Calculated properties

NaSr5Ti4V2N12 [P4mm] (double counting: following, bands: r2scan, kelvin: 600) was studied in r2SCAN+DMFT at 600 K, paramagnetic, where its band gap of the paramagnetic state from DMFT equals 0.0 eV, its maximum single-axis long-lived local moment of the paramagnetic phase from DMFT equals 0.46 μB and its max. local √⟨m_z²⟩ (DMFT) equals 1.66 μB.

Within r2SCAN, SiBi [P63/mmc] is found to have a net magnetization of 0.00 μ_B/atom.

LiYVO4 [Pnma] was studied in r2SCAN+U, where its max. atomic moment equals 0.71 μB, its saturation magnetisation μ_0M_s equals 0.00 T and its energy advantage of parallel spin alignment over the best alternative arrangement equals -2 meV per magnetic atom.

MgRu2Se5 [Pca21] was studied in r2SCAN+rVV10, where its mass per unit volume equals 6.82 g/cc, its decomposition energy ΔEd (compound minus competing phases) equals 65 meV/atom and its E_coh per atom equals 4.30 eV atom⁻¹.

CuAu-ordered GaSb0.5As0.5 [P-4m2] was studied in r2SCAN+rVV10, where its net magnetization equals 0.00 μ_B/atom.

Within PET-MAD, harmonic, on a structure that the potential relaxed and DFT didn't, Sn4As2Se [Cmcm] is found to have a frequency of the softest zone-centre optic mode with a machine-learning interatomic potential (negative when imaginary) of -29 cm-1, a maximum phonon frequency at Γ from a machine-learned interatomic potential (no NAC) of 169 cm-1, a phonon ω_min over cell-doubling q (ML potential, < 0 if imaginary) of -24 cm-1, a largest imaginary phonon frequency from a machine-learning potential (given as negative, 0 if none) of -29 cm-1 and a highest phonon wavenumber calculated with a machine-learning force field of 169 cm-1.

Within r2SCAN+rVV10, AlHTe [C2] is found to have a V/N of 21.0 Å3/atom.

In the lab, Sm2O3 (C2/m) shows a volume of 14.97 Å³/atom (diffraction). monoclinic Sm2O3 was studied in r2SCANh, where its V/N equals 14.9 Å3/atom.

Within r2SCAN+rVV10, CoCu2GeAs3 [P2/c] is found to have a mass per unit volume of 6.98 g/cc, a decomposition energy ΔEd (compound minus competing phases) of 241 meV/atom, an E_coh per atom of 3.72 eV atom⁻¹ and a density of states at the Fermi level of 0.35 per eV per atom.

ScRu3Au [Pbcm] was studied in r2SCAN, where its mass per unit volume equals 11.55 g/cc, its decomposition energy ΔEd (compound minus competing phases) equals 95 meV/atom, its E_coh per atom equals 5.56 eV atom⁻¹ and its density of states at the Fermi level equals 0.77 per eV per atom.

Within r2SCAN, the (10-14) facet of rhombohedral B4C [R-3m] is found to have a surface formation energy of 3.47 J/m².

CuPt2ScO6 [P-1] was studied in r2SCAN, where its V/N equals 11.2 Å3/atom.

Within r2SCAN, MnNb2N3 [P-62m] is found to have a mass per unit volume of 7.40 g/cc, a decomposition energy ΔEd (compound minus competing phases) of 131 meV/atom, an E_coh per atom of 6.04 eV atom⁻¹ and a density of states at the Fermi level of 0.21 per eV per atom.

When NbN (cubic, Fm-3m) is measured, the density is 8.36 g/cm³ (theoretical density). NbN [P-62m] was studied in PBEsol, where its mass per unit volume equals 7.89 g/cc, its decomposition energy ΔEd (compound minus competing phases) equals 5 meV/atom and its density of states at the Fermi level equals 0.15 per eV per atom.

SiCO4 [I-4] was studied in PBE0, where its computed minimum direct energy gap equals 10.22 eV, its mass per unit volume equals 2.75 g/cc and its decomposition energy ΔEd (compound minus competing phases) equals 231 meV/atom.

NaCdAs [P4/nmm] was studied in r2SCAN, where its relative energy of the half-Heusler phase equals 4 meV/atom.

Within r2SCAN+rVV10, Sn3O5Te [P2/m] is found to have a mass per unit volume of 6.64 g/cc, a decomposition energy ΔEd (compound minus competing phases) of 41 meV/atom, an E_coh per atom of 4.64 eV atom⁻¹ and a density of states at the Fermi level of 0.06 per eV per atom.

Within r2SCAN+rVV10, NiSnTe3 [R-3] is found to have an enthalpy of formation of -0.10 eV atom⁻¹.

Within r2SCAN+U, CuZnO2 [Cmmm] is found to have a net magnetization of 0.00 μ_B/atom.

NiSc2O4 [P4122] was studied in r2SCAN+U, where its V/N equals 11.7 Å3/atom.

Mn3As [Pm-3n] was studied in r2SCAN, where its net magnetization equals 0.84 μ_B/atom.

Within PBEsol, the (102) facet of PbZr2O2 [I4/mmm] is found to have a work function φ of 3.61 eV.

FeGa2Te4 [I-4] was studied in r2SCAN+rVV10, where its enthalpy of formation equals -0.27 eV atom⁻¹.

Within r2SCAN, PtGaAlO5 [Pnnm] is found to have a V/N of 12.3 Å3/atom.

Ta2NbMn3 [P-3m1] was studied in r2SCAN, where its net magnetization equals 0.00 μ_B/atom.

Within PBEsol+DMFT at 600 K with a fixed double counting, paramagnetic, Nb3Mn2FeC [Fd-3m] (double counting: fixed, bands: pbesol, kelvin: 600) is found to have a band gap of the paramagnetic state from DMFT of 0.0 eV, a correlation-induced mass enhancement calculated with DMFT of 2.50, a Sommerfeld coefficient γ per formula unit from DMFT of 67.4 mJ/(mol K²), a maximum single-axis long-lived local moment of the paramagnetic phase from DMFT of 1.59 μB and a max. local √⟨m_z²⟩ (DMFT) of 2.57 μB.

Within r2SCAN+U, Co3ZrO5 [P21/m] is found to have a V/N of 10.2 Å3/atom.

Within r2SCAN, CdFe2Te4 [Pc] is found to have an incompressibility of 23 GPa.

Cu2Zr2O5 [P-1] was studied in r2SCAN, where its V/N equals 13.9 Å3/atom.

Within r2SCAN+rVV10, Pt2GaSe5F [Pmmn] is found to have a net magnetization of 0.00 μ_B/atom.

Mn4Fe3Sb3 [P-3m1] was studied in r2SCAN+rVV10 (remark: the magnetic order is undecided), where its net magnetization equals 0.42 μ_B/atom.

Mg3BiAs2P [P63mc] was studied in r2SCAN+rVV10, where its mass per unit volume equals 4.59 g/cc and its E_coh per atom equals 2.99 eV atom⁻¹.